{"formula": "BaGeF6", "sg": "R-3m", "case": "+2.4% biaxial strain in the (0001) plane", "observed": "unstrained BaGeF6 (BaSiF6 type, R-3m): a = 7.3, c = 7.11 Å; unstrained BaGeF6 (R-3m): density 4.56 g/cm³", "xc": "GGA-PBE", "lattice parameter a [Å]": 7.677, "cell length c [Å]": 7.134, "calculated density [g/cm^3]": 4.432, "mean nearest-neighbor separation [Å]": 1.968, "shortest F nearest-neighbour distance [Å]": 1.839, "largest F–ligand distance in the first coordination shell [Å]": 1.839}
{"formula": "TiSiO4", "sg": "P2", "case": "+1.5% uniaxial strain along [001]", "xc": "GGA-PBEsol", "lattice parameter a [Å]": 5.818, "unit-cell edge length b [Å]": 5.320, "cell length c [Å]": 9.370, "calculated density [g/cm^3]": 2.404, "mean nearest-neighbor separation [Å]": 1.675, "shortest O nearest-neighbour distance [Å]": 1.624}
{"formula": "thortveitite-type indium germanate", "case": "under 3 GPa pressure", "observed": "In2Ge2O7 (C2/m): a = 6.647, b = 8.773, c = 4.918 Å (300 K, X-ray diffraction, on the paper's own axes)", "xc": "r2SCAN meta-GGA", "lattice parameter a [Å]": 6.674, "unit-cell edge length b [Å]": 8.747, "cell length c [Å]": 4.924, "calculated density [g/cm^3]": 5.752, "mean nearest-neighbor separation [Å]": 1.810, "shortest In nearest-neighbour distance [Å]": 2.113}
{"formula": "AsTaF8", "sg": "Cmmm", "case": "under 1 GPa pressure", "xc": "PBE+D3(BJ)", "lattice parameter a [Å]": 5.835, "unit-cell edge length b [Å]": 7.278, "cell length c [Å]": 6.781, "calculated density [g/cm^3]": 4.704, "mean nearest-neighbor separation [Å]": 1.905, "shortest Ta nearest-neighbour distance [Å]": 1.890}
{"formula": "HfSnO4", "sg": "P-4m2", "xc": "GGA-PBE", "lattice parameter a [Å]": 3.601, "cell length c [Å]": 5.415, "calculated density [g/cm^3]": 8.542, "mean nearest-neighbor separation [Å]": 2.053}
{"formula": "Mg2Mn2B", "sg": "Cmcm", "xc": "GGA-PBE", "lattice parameter a [Å]": 2.910, "unit-cell edge length b [Å]": 27.92, "cell length c [Å]": 10.22}
{"formula": "Hf5ZrN6", "sg": "P-6m2", "case": "biaxial ε∥ = -1%, (0001) plane", "xc": "r2SCAN meta-GGA", "lattice parameter a [Å]": 3.111, "cell length c [Å]": 16.35, "calculated density [g/cm^3]": 12.94, "mean nearest-neighbor separation [Å]": 2.249, "shortest N nearest-neighbour distance [Å]": 2.240, "largest N–ligand distance in the first coordination shell [Å]": 2.280}
{"formula": "Li3Sb", "sg": "Fm-3m", "observed": "a = 6.559 Å (β, cubic), density 3.34 g/cm³ (β, X-ray density)", "xc": "GGA-PBE", "lattice parameter a [Å]": 6.551, "calculated density [g/cm^3]": 3.369, "mean nearest-neighbor separation [Å]": 2.837, "shortest Li nearest-neighbour distance [Å]": 2.837, "largest Li–ligand distance in the first coordination shell [Å]": 2.837}
{"formula": "ZrTaCu2", "sg": "P4mm", "case": "under 6 GPa pressure", "xc": "GGA-PBEsol", "lattice parameter a [Å]": 4.395, "cell length c [Å]": 9.375, "calculated density [g/cm^3]": 10.98, "mean nearest-neighbor separation [Å]": 2.660, "shortest Zr nearest-neighbour distance [Å]": 2.681, "largest Zr–ligand distance in the first coordination shell [Å]": 3.239}
{"formula": "ordered W0.5Mo0.5STe", "sg": "P-6m2", "case": "biaxial ε∥ = -0.8%, (0001) plane", "xc": "rVV10", "lattice parameter a [Å]": 3.371, "cell length c [Å]": 13.39, "calculated density [g/cm^3]": 7.550, "mean nearest-neighbor separation [Å]": 2.607, "shortest W nearest-neighbour distance [Å]": 2.741, "largest W–ligand distance in the first coordination shell [Å]": 2.741}
{"formula": "MoCo9", "sg": "P-6m2", "case": "biaxial ε∥ = -0.8%, (0001) plane", "xc": "GGA-PBEsol", "lattice parameter a [Å]": 2.492, "cell length c [Å]": 20.11, "calculated density [g/cm^3]": 9.615, "mean nearest-neighbor separation [Å]": 2.437, "shortest Co nearest-neighbour distance [Å]": 2.428, "largest Co–ligand distance in the first coordination shell [Å]": 2.631}
{"formula": "CaZnO2", "sg": "P3m1", "case": "-4.5% biaxial strain in the (11-20) plane", "xc": "DFT-LDA", "lattice parameter a [Å]": 3.407, "cell length c [Å]": 5.133, "calculated density [g/cm^3]": 4.203, "mean nearest-neighbor separation [Å]": 1.986, "shortest Zn nearest-neighbour distance [Å]": 1.910, "largest Zn–ligand distance in the first coordination shell [Å]": 2.086}
{"formula": "ordered Zr0.5Ti0.5O2", "sg": "P-4m2", "observed": "Zr0.5Ti0.5O2 (orthorhombic, Pbcn): density 5.15 g/cm³ (theoretical density from unit cell)", "xc": "GGA-PBEsol", "lattice parameter a [Å]": 3.477, "cell length c [Å]": 5.147, "calculated density [g/cm^3]": 5.421, "mean nearest-neighbor separation [Å]": 1.981}
{"formula": "LuYO3", "sg": "P3m1", "case": "biaxial ε∥ = -1%, (0001) plane", "xc": "GGA-PBEsol", "lattice parameter a [Å]": 3.547, "cell length c [Å]": 5.779, "calculated density [g/cm^3]": 8.223, "mean nearest-neighbor separation [Å]": 2.209, "shortest Lu nearest-neighbour distance [Å]": 2.117, "out-of-plane strain ε⊥ for the (0001) orientation [%]": 1.105}
{"formula": "ordered Cd0.75Zn0.25Se", "sg": "P3m1", "xc": "GGA-PBEsol", "lattice parameter a [Å]": 4.216, "cell length c [Å]": 13.90, "calculated density [g/cm^3]": 5.575, "mean nearest-neighbor separation [Å]": 2.563}
{"formula": "ordered Ge0.75Sn0.25", "sg": "P21/m", "case": "biaxial ε∥ = +1.6%, (001) plane", "xc": "r2SCAN meta-GGA", "lattice parameter a [Å]": 6.988, "unit-cell edge length b [Å]": 4.200, "cell length c [Å]": 7.197, "calculated density [g/cm^3]": 5.292, "mean nearest-neighbor separation [Å]": 2.543, "shortest Sn nearest-neighbour distance [Å]": 2.597}